We ran DFT-PBEsol on Sr<sub>2</sub>AlTaSe<sub>6</sub> (C2/m, monoclinic) (remark: doubtful: the gap is so narrow that the bands may be crossed or inverted) and found that its theoretical smallest direct gap is 0.024 eV.

When tetradymite-type Bi<sub>2</sub>Se<sub>2</sub>Te is calculated with r2SCAN+rVV10, the theoretical smallest direct gap is 0.809 eV. In experiments on Bi2Se2Te (alloy, R-3m), the band gap is 0.25 eV (ARPES at 10-80 K).

We ran HSE06@PBE on AlBN<sub>2</sub> (P3m1, trigonal) (+3% biaxial strain in (0001), no Poisson relaxation) and found that its theoretical smallest direct gap is 5.420 eV.

We ran PBE0@PBE on Tl<sub>2</sub>Al<sub>2</sub>SO<sub>3</sub> (R-3m, rhombohedral) and found that its theoretical smallest direct gap is 3.734 eV.

We ran DFT-HSE06 on ordered ZnSe<sub>0.5</sub>S<sub>0.5</sub> (P3m1, trigonal) (uniaxially strained by -2% along [11-20]) and found that its theoretical smallest direct gap is 2.617 eV.

When wurtzite CdTe (P6<sub>3</sub>mc, hexagonal) (uniaxially strained by -1.5% along [0001]) is calculated with PBE+D3(BJ), the theoretical smallest direct gap is 0.763 eV. Experimentally, CdTe (P63mc) has a band gap of 1.47 eV (film, UV-Vis absorption).

We ran HSE06@PBE on SnGe<sub>2</sub>SiO<sub>8</sub> (Cmmm, orthorhombic) (uniaxial ε_[100] = -1.5%, ε<sub>⊥</sub> = 0) and found that its theoretical smallest direct gap is 3.851 eV.

When BaS2 (I4/mmm) is calculated with r2SCAN+D3(BJ), the theoretical smallest direct gap is 1.613 eV.